Simulation summary

Formula	Symmetry	System	Method	Remark	Result	experimental value
RuPt<sub>2</sub>AgAl<sub>2</sub>	P-4m2	-	PET-MAD-S 1.6 (machine-learned potential)	-	Voigt–Reuss–Hill shear modulus 23.96 GPa; modulus of elasticity (Hill average) 68.11 GPa; C<sub>11</sub> 159.9 GPa; C<sub>12</sub> 137.0 GPa; C<sub>13</sub> 133.5 GPa; C<sub>33</sub> 174.0 GPa	-
Mg<sub>3</sub>Ga<sub>3</sub>Si<sub>2</sub>TaO<sub>14</sub>	P321	-	r2SCAN+D3(BJ)	doubtful	m<sub>h</sub>* (harmonic average over directions) 5.909 m₀	-
TaNb	Fd-3m	-	DFT-r2SCAN	-	length of lattice vector a 6.607 Å; density 12.61 g/cm3; mean nearest-neighbour distance 2.861 Å	-
KLiTlSb	R3m	-	DFT-PBEsol	doubtful: the gap is so narrow that the bands may be inverted	m<sub>h</sub>* (harmonic average over directions) 0.393 m₀	-
LuCuO<sub>2</sub>	R-3m	-	DFT-r2SCAN	-	volume 14.5 Å3/atom	-
Zn<sub>7</sub>Se<sub>4</sub>S<sub>2</sub>Te	Cm	+3.6% shear strain between [001] and [010]	HSE12s	-	computed band gap E<sub>g</sub> 1.97 eV	-
WPt<sub>2</sub>Ni	P4/mmm	-	optB86b-vdW	-	magnetic moment per atom 0.23 μB per atom	-
PoGa<sub>2</sub>S<sub>4</sub>	I4/m	+3.6% biaxial strain in the (001) plane	DFT-PBEsol	-	ΔE vs. the undeformed cell 6.090 meV per atom; mean in-plane stress (negative in compression) 1.037 GPa	-
KNa<sub>5</sub>H<sub>4</sub>F<sub>2</sub>	Cm	-	DFT (LDA)	-	computed band gap E<sub>g</sub> 3.26 eV	-
Na2BaSiTe4	I-42m	-	mBEEF	-	formation energy -1.02 eV atom⁻¹	-
cubic mercury(II) telluride	F-43m	-3% biaxial strain in the (001) plane	Stillinger-Weber (force field)	-	ΔE vs. the undeformed cell 9.573 meV per atom; mean in-plane stress (negative in compression) -1.538 GPa	-
WRu3Si2	P4/mmm	-	TPSS	-	D(E) averaged from about 0.2 eV below to about 0.2 eV above E<sub>F</sub> 0.369 states/eV per atom	-
Mg<sub>3</sub>Mn<sub>2</sub>HgS<sub>6</sub>	P3m1	-	vdW-DF	not the ground state	magnetic moment per atom 0.83 μB per atom	-
In2ZnSnN4	Pm	-	TASK	doubtful: the gap is so narrow that the bands may be inverted	electron effective mass 0.06 m₀	-
Ti6Al3CN2	C2/m	-	PET-OMAD-S (machine-learned potential)	-	formation energy -1.11 eV atom⁻¹	-
C54 titanium digermanide	-	-	DFT-r2SCAN	-	electron-phonon coupling parameter 0.300; mean free path l<sub>e</sub> of conduction electrons at room temperature 11.26 nm	-
AuMnSb	P4/nmm	-	PBEsol+SOC	not the ground state	magnetic moment per atom 1.04 μB per atom	-
CaScTeSe	R3m	-	DFT-r2SCAN	-	D(E) averaged from about 0.2 eV below to about 0.2 eV above E<sub>F</sub> 0.535 states/eV per atom; ⟨v<sub>F</sub>⟩ 4.134 10⁵ m/s; Drude plasma energy ħω_p averaged over directions 3.465 eV; basal-plane Drude plasma energy ħω_p 3.803 eV; free-carrier plasma energy in the c direction 2.665 eV; mean ρ<sub>0</sub> × λ over crystal directions 19.70 10⁻¹⁶ Ω m²	-
RbYSeTe	R3m	-	DFT (LDA)	without LO-TO splitting	highest-frequency Γ mode without LO–TO splitting 199 cm^-1	-
ZrMo<sub>5</sub>C<sub>6</sub>	P4/mmm	-	DFT-HSE06	doubtful: it includes the strain energy of another functional's geometry	formation energy 0.02 eV atom⁻¹	-
AlB2-type HfB2	P6/mmm	+3% uniaxial strain along [11-20], other dimensions held	DFT-PBEsol	-	D(E) averaged from about 0.2 eV below to about 0.2 eV above E<sub>F</sub> 0.100 states/eV per atom; ΔE vs. the undeformed cell 16.00 meV per atom; uniaxial stress σ (positive in tension) 17.12 GPa	-
PbNb<sub>2</sub>O<sub>6</sub> (lead niobate)	C2/m	+1.5% biaxial strain in the (001) plane	TM	-	computed band gap E<sub>g</sub> 2.70 eV	-
Li<sub>7</sub>O<sub>2</sub>I<sub>3</sub>	I4/mmm	-	DD-r2SCANH	-	computed minimum direct energy gap 6.582 eV	-
TaCo<sub>3</sub>	I4/mmm	-	MACE-MPA-0 (machine-learned potential)	-	volume 12.3 Å3/atom	TaCo3 (Pm-3m): volume = 12.36 Å³/atom (diffraction)